When NaMgBO3 (space group P-1) is calculated with SevenNet-0 (machine-learned potential), the mean atomic volume is 11 Å³/atom. When NaMgBO3 (C2/c) is measured, the volume is 10.02 Å³/atom (295 K, diffraction). We ran r2SCANh on KLaSSe (space group R3m) and found that its mean atomic volume is 31 Å³/atom. We ran r2SCAN on Sn4HgPbS2Te4 (space group Cm) and found that its mean atomic volume is 32 Å³/atom. When FrNaCuPo2 (space group I-4m2) is calculated with r2SCAN, the mean atomic volume is 35 Å³/atom. When MgRhSb (space group F-43m) is calculated with PET-OMat-S (machine-learned potential), the mean atomic volume is 20 Å³/atom. When Y3GaO6 (space group Cmc21) is calculated with r2SCAN+D3(BJ)+SOC, the mean atomic volume is 13 Å³/atom. We ran HSE06 on TiMo2NbC4 (space group Pmm2) and found that its mean atomic volume is 10 Å³/atom. When Hf2RuCu (space group Fm-3m) is calculated with LDA, the mean atomic volume is 16 Å³/atom. We ran PET-OMat-S (machine-learned potential) on ZnSc4C2S (space group P-6m2) and found that its mean atomic volume is 17 Å³/atom. We ran HSE06 on Pd8Te (space group I4/mmm) (+1% uniaxial strain along [001]) and found that its mean atomic volume is 16 Å³/atom. We ran vdW-DF-cx on LaTi2NiPd (space group I4mm) and found that its mean atomic volume is 19 Å³/atom. When LiInMn2Sn2 (space group Imma) is calculated with BEEF-vdW, the mean atomic volume is 21 Å³/atom. We ran MS0 on MgHgO2 (space group R-3m) (at 8 GPa) and found that its mean atomic volume is 12 Å³/atom. When TiCoGe2Si2 (space group R3m) is calculated with PBEsol, the mean atomic volume is 15 Å³/atom. We ran PET-OMAD-S (machine-learned potential) on In2B2As3Sb (space group Cm) and found that its mean atomic volume is 21 Å³/atom. We ran PBEsol on LaRuRh (space group Imma) and found that its mean atomic volume is 18 Å³/atom. When Cu2In2SnSb (space group P-4m2) is calculated with rVV10, the mean atomic volume is 23 Å³/atom. We ran LDA on Y2CN2O2 (space group P-3m1) and found that its mean atomic volume is 13 Å³/atom. We ran PET-OMat-S+D3(BJ) (machine-learned potential) on ZnSiPBi (space group I212121) and found that its mean atomic volume is 24 Å³/atom. We ran rVV10 on TiMo3S2Se6 (space group P3m1) (-4.5% biaxial strain in the (0001) plane) and found that its mean atomic volume is 20 Å³/atom. We ran HSE06 on LaYSc2Au4Ga4 (space group C2/m) and found that its mean atomic volume is 20 Å³/atom. We ran LDA on bulk Janus 3R-MoSSe and found that its mean atomic volume is 18 Å³/atom. When D03 Fe3Ge (+2.4% uniaxial strain along [111]) is calculated with HSE06, the mean atomic volume is 13 Å³/atom. In experiments on unstrained Fe3Ge (P63/mmc), the volume is 12.21 Å³/atom (diffraction). When AgGaSTe (space group I2_12_12_1) is calculated with optB88-vdW, the mean atomic volume is 26 Å³/atom.